DFT results

| Crystal | Symmetry | Case | lab value | Method | Remark | Result |
|---|---|---|---|---|---|---|
| ZrSi4GeN8 | I-4 | neutral Ge-on-Si antisite, 28-atom cell | - | HSE06@PBE | - | calculated largest spacing between adjacent energy levels near the Fermi level 3.783 eV; calculated energy gap between occupied and unoccupied states 3.783 eV |
| β-GaSe | P63/mmc | sheet, 4 layers | GaSe (phase not stated): ionisation energy 5.4 eV | r2SCAN | - | ionization potential (IP) 5.50 eV |
| Pb2Si2GeC3 | Fmm2 | - | - | PBEsol | - | crystallographic density D$_x$ 7.261 g/cm³; mean nearest-neighbour distance 2.060 angstrom; unit-cell parameter a 6.525 angstrom; lattice constant b 7.383 angstrom; length of lattice vector c 11.00 angstrom; mean bond length at the Ge site for 4-fold coordination 2.523 angstrom |
| HfSiO4 | P21/c | (001) surface, 7.5 Å film | - | HSE06@PBE | - | E$_{vac}$ − E$_{CBM}$ 2.14 eV |
| CsCl-type NiAl | - | Hg$_\text{Al}$ defect, 1 out of 16 | - | PBE | - | unit-cell parameter a 2.912 angstrom; mean dopant–neighbour distance over the 8 closest atoms 2.634 angstrom; atomic volume change ΔΩ/Ω$_0$ 1.992 % |
| zircon-type BNbO$_4$ | - | V$_\text{Nb}^{×}$ defect, supercell of 36 atoms | - | r2SCAN | doubtful: the moment doesn't fit the electron count, so bands are partly filled on this k-mesh | net spin magnetic moment per cell 2.419 Bohr magnetons; maximum atom-resolved spin moment 0.429 Bohr magnetons |
| monoclinic Mo$_4$SSe$_7$ | Pm | H$_\text{i}^{×}$ defect, supercell of 24 atoms | - | rev-vdW-DF2 | - | calculated largest spacing between adjacent energy levels near the Fermi level 0.599 eV; calculated energy gap between occupied and unoccupied states 0.000 eV |
| wurtzite InAs | P63mc | neutral O interstitial, 36-atom cell | - | PBEsol | - | maximum host-atom displacement 0.457 angstrom |
| galena (PbS) | - | (001) surface plane, slab thickness = 11.8 Å | PbS (Fm-3m): ionisation energy 5 eV (photoemission threshold) | HSE06@PBE | - | ionization potential (IP) 4.64 eV |
| tetragonal Zn$_4$GeSiO$_8$ | I$\bar{4}$ | Zn$_\text{i}^{×}$ defect, supercell of 28 atoms | - | PBEsol | - | maximum host-atom displacement 2.300 angstrom |
| orthorhombic GeSiO$_4$ | C222$_1$ | - | - | AM05 | - | calculated minimum direct band gap 4.237 eV |
| (110)-oriented zinc-blende BP surface | F$\bar{4}$3m | slab thickness = 6.4 Å | - | r2SCAN+D3(BJ) | doubtful: it includes the strain energy of another functional's geometry | surface energy per unit area 2.34 J/m^2 |
| trigonal WMo$_3$S$_6$Se$_2$ | P3m1 | - | - | PBE+D3(BJ) | - | unit-cell parameter a 3.180 angstrom; length of lattice vector c 24.52 angstrom |
| monoclinic HfTiO$_4$ | P2$_1$/m | Zr$_\text{Ti}$ defect, 1 out of 4 | - | PBEsol | - | unit-cell parameter a 6.273 angstrom; lattice constant b 3.903 angstrom; length of lattice vector c 9.314 angstrom; mean dopant–neighbour distance over the 5 closest atoms 2.025 angstrom; atomic volume change ΔΩ/Ω$_0$ 3.506 % |
| rhombohedral Zn$_2$SSe | R3m | - | - | PBEsol+D3 | - | calculated largest spacing between adjacent energy levels near the Fermi level 1.474 eV; calculated energy gap between occupied and unoccupied states 1.474 eV |
| (11$\bar{2}$0)-oriented rhombohedral GaAl$_4$As$_3$Sb$_2$ surface | R3m | slab thickness = 6.3 Å | - | PBE | - | mean nearest-neighbour distance 2.515 angstrom; distance between the top and bottom atomic planes of the slab 4.988 angstrom; minimum nearest-neighbour distance 2.449 angstrom |
| Ni | - | (0001) film, about 12 Å thick, with Co for the outermost Ni | - | LDA | - | density of states within about 0.2 eV of the Fermi energy 1.468 states/eV per atom; spin polarization ratio near the Fermi energy -77.01 %; maximum atom-resolved spin moment 1.718 Bohr magnetons |
| MgCdZn2S4 | P3m1 | neutral Zn-on-Cd antisite, 32-atom cell, from the pure elements | - | PBE | - | formation energy E$_f$ -0.42 eV |
| (11$\bar{2}$0)-oriented rhombohedral InGaNAs surface | R3m | slab thickness = 7.4 Å | - | PBE+D3 | doubtful: it includes the strain energy of another functional's geometry | surface energy per unit area 0.12 J/m^2 |
| wurtzite ZnTe | P63mc | (11-20) surface, 6.4 Å film | ZnTe (zincblende, F-43m): electron affinity 3.53 eV | LDA | - | E$_{vac}$ − E$_{CBM}$ 3.67 eV |
| Ni3Al5 | C2/m | neutral Al vacancy (next to 7 Al and 5 Ni), 32-atom cell, Al-rich | - | PET-OMAD-S (machine-learned potential) | - | formation energy E$_f$ 1.44 eV |
| TiIrSi2 | P21/m | (001) surface, 12.0 Å film | - | r2SCAN | - | density of states within about 0.2 eV of the Fermi energy 0.504 states/eV per atom |
| LiMgN | Pnma | (001) surface, 5.0 Å film | bulk LiMgN (alloy, Fm-3m): band gap 3.3 eV | PBE | - | calculated energy band gap 0.00 eV |
| tetragonal NiZn | - | Zn$_\text{Ni}^{×}$ defect, 32-atom simulation cell, Zn-rich chemical potentials | - | r2SCAN+rVV10 | doubtful: it includes the strain energy of another functional's geometry | formation energy E$_f$ 0.07 eV |
| tetragonal GaAlP$_2$ | P$\bar{4}$m2 | Ga$_\text{P}^{×}$ defect, supercell of 32 atoms | - | PBEsol | doubtful: the moment doesn't fit the electron count, so bands are partly filled on this k-mesh | net spin magnetic moment per cell 0.888 Bohr magnetons; maximum atom-resolved spin moment 0.162 Bohr magnetons |
| (11$\bar{2}$0)-oriented rhombohedral Cd$_3$Zn$_2$S$_3$Se$_2$ surface | R3m | slab thickness = 6.1 Å | - | PET-OMAD-S (machine-learned potential) | - | surface energy per unit area 0.43 J/m^2 |
| tetrataenite (NiFe) | - | (110) surface plane, slab thickness = 8.7 Å | - | PET-OMat-S (machine-learned potential) | - | surface energy per unit area 2.48 J/m^2 |
| rhombohedral GaAlO$_3$ | R$\bar{3}$ | Zn$_\text{Al}$ defect, x_Zn = 25% | - | PBEsol | - | net spin magnetic moment per cell 0.999 Bohr magnetons; maximum atom-resolved spin moment 0.108 Bohr magnetons |
| monoclinic Zn$_2$SnGeN$_4$ | Pc | - | - | PBE+D3(BJ) | - | V/N 12.7 Å³ per atom |
| (11$\bar{2}$0)-oriented rhombohedral YAlO$_3$ surface | R$\bar{3}$c | slab thickness = 10.6 Å | - | PBE | - | ionization potential (IP) 6.45 eV |
| monoclinic Al$_3$InGa$_2$P$_2$Sb$_4$ | C2 | - | - | PBEsol | - | speed of sound (longitudinal, polycrystalline) 4.712 km s⁻¹; transverse acoustic velocity v$_T$ in polycrystalline form 2.637 km s⁻¹; elastic-constant Debye temperature T$_D$ 292.9 K |
| gamma-InSe | - | P$_\text{Se}$ defect (site 1 of 2), 1 out of 14 | - | PBE+D3(BJ) | - | calculated energy gap between occupied and unoccupied states 0.000 eV |